Calculated properties

[PET-OMat-S (machine-learned potential)] Au₂GeS₃ (space group Fdd2): Θ_D (elastic) = 154.2 K
[GFN1-xTB (tight binding)] B₅P₄Sb (space group Imm2): Θ_D (elastic) = 784.4 K
[SevenNet-l3i5 (machine-learned potential)] TiZrSn₂O₆ (space group R3m): Θ_D (elastic) = 330.5 K
[GFN1-xTB (tight binding)] Sn3Si5 (space group Cmm2): Θ_D (elastic) = 272.1 K
[PBE] GaIn₂AlO₆ (space group R3): Θ_D (elastic) = 525.0 K
[MACE-MPA-0 (machine-learned potential)] InBi (space group F-43m): Θ_D (elastic) = 132.7 K; vs expt.: InBi (P4/nmm): Debye temperature 120 K (single crystal, calorimetric, adiabatic heat-pulse calorimetry)
[vdW-DF-C09] RhW (space group P6̄m2): Θ_D (elastic) = 364.6 K
[PET-MAD-S 1.6 (machine-learned potential)] C₇Si₅ (space group C2): Θ_D (elastic) = 1194 K